formula & space group & case & measured & method & remark & result \\
\hline
TiHf$_2$GeSi$_4$ & Pm, no. 6 & uniaxially strained by -1.2% along [010] & - & PET-OMat-S (machine-learned potential) & - & volume 16.8 Å³ per atom \\
TaW2ReS8 & Pmm2 & - & - & rVV10 & - & density of states within about 0.4 eV of the Fermi level 0.344 states/eV per atom \\
AlGaInP$_3$ & P3m1, no. 156 & ε$_{biax}$ = +1.5% in the (11$\bar{2}$0) plane & - & GFN1-xTB (tight binding) & - & volume 23.5 Å³ per atom \\
NaCl-type LiH & - & - & volume = 8.16 Å³/atom (diffraction) & PBEsol+D3(BJ) & - & volume 7.3 Å³ per atom \\
HgSiN2 & Pna21 & at 2.5 GPa & - & HSE06@PBE & - & theoretical band gap 1.56 eV \\
PbAl$_2$ & P$\bar{3}$m1, no. 164 & - & - & r²SCAN & - & density of states within about 0.2 eV of the Fermi level 0.451 states/eV per atom; mean Fermi velocity 12.63 10⁵ m/s \\
SnZnSeTe & P$\bar{6}$m2, no. 187 & - & - & LDA & doubtful: it relaxed to a cell whose proportions differ from the given one's by over 8% & theoretical band gap 0.00 eV \\
Ta$_3$CaPb$_2$O$_9$ & P4/mmm, no. 123 & - & - & GGA-PBE & - & density of states within about 0.4 eV of the Fermi level 0.352 states/eV per atom \\
cubic perovskite NbSrO$_3$ & Pm$\bar{3}$m, no. 221 & (110) in-plane biaxial strain of -2.25%, no out-of-plane cell relaxation & - & GGA-PBEsol & - & density of states within about 0.2 eV of the Fermi level 0.219 states/eV per atom; energy relative to the unstrained cell 19.16 meV/atom; mean in-plane stress, positive in tension -10.91 GPa \\
TaWSi4 & Cmmm & - & - & r²SCAN & - & formation energy -0.33 eV per atom \\
NaGaSe2 & P-6m2 & - & - & LDA & - & density of states within about 0.2 eV of the Fermi level 0.534 states/eV per atom \\
Ba$_2$SbI & P4/mmm, no. 123 & ε$_{biax}$ = +0.8% in the (001) plane & - & GGA-PBE & - & lowest optical phonon at the zone centre (negative if imaginary) 34.70 cm⁻¹ \\
NbWV2O8 & P2/m & -1% uniaxial strain along [100] & - & GGA-PBE & - & lattice constant a 4.700 Å; lattice constant b 2.942 Å; lattice constant c 9.549 Å; density 6.374 g/cm³; mean distance to the nearest neighbour 1.970 Å; shortest distance from V to its first shell of neighbours 1.959 Å \\
W$_2$ZrN$_3$ & I4/mmm, no. 139 & same cell size and shape as ZrTi$_2$N$_3$ & - & GGA-PBEsol & - & mean distance to the nearest neighbour 2.114 Å; mean distance from the W site to its 6 nearest neighbours 2.159 Å \\
Sc$_4$ZnMgO$_8$ & F$\bar{4}$3m, no. 216 & - & - & GGA-PBEsol & - & formation energy -3.19 eV per atom \\
Fe4Co3 & R-3m & - & - & MACE-MPA-0 (machine-learned potential) & - & elastic constant C11 240.6 GPa; elastic constant C12 107.6 GPa; elastic constant C13 68.28 GPa; elastic constant C33 252.3 GPa; elastic constant C44 22.59 GPa \\
AlInO$_3$ & R3c, no. 161 & ε$_{biax}$ = +3% in the (11$\bar{2}$0) plane & - & PBE+D3 & - & volume 10.8 Å³ per atom \\
Sn$_2$NiPt & P$\bar{3}$m1, no. 164 & - & - & GGA-PBE & - & volume 19.2 Å³ per atom \\
ZnCdMgO$_3$ & P3m1, no. 156 & - & - & GGA-PBEsol & - & formation energy -1.73 eV per atom \\
CuCo$_2$ & P$\bar{3}$m1, no. 164 & - & - & MACE-MPA-0 (machine-learned potential) & - & volume 11.2 Å³ per atom \\
Al$_2$GaSc$_3$N$_6$ & Cm, no. 8 & - & - & GGA-PBEsol & - & theoretical smallest direct gap 2.863 eV \\
L12 PdNi$_3$ & Pm$\bar{3}$m, no. 221 & FM ordering & - & r²SCAN & - & density of states within about 0.2 eV of the Fermi level 1.293 states/eV per atom; spin polarisation near the Fermi level -79.87 %; largest spin moment on one atom 0.809 μB \\
CdZn5O6 & Cm & +2.4% biaxial strain in the (100) plane, other dimensions held & - & GGA-PBE & - & mean distance to the nearest neighbour 2.040 Å; shortest distance from Cd to its first shell of neighbours 2.199 Å; longest distance from Cd to its first shell of neighbours 2.254 Å \\
In3AlO6 & R32 & R3 order with 38% unlike pairs & - & MACE-MPA-0 (machine-learned potential) & - & transverse speed of sound in a polycrystal 3.368 km/s; elastic Debye temperature 490.1 K \\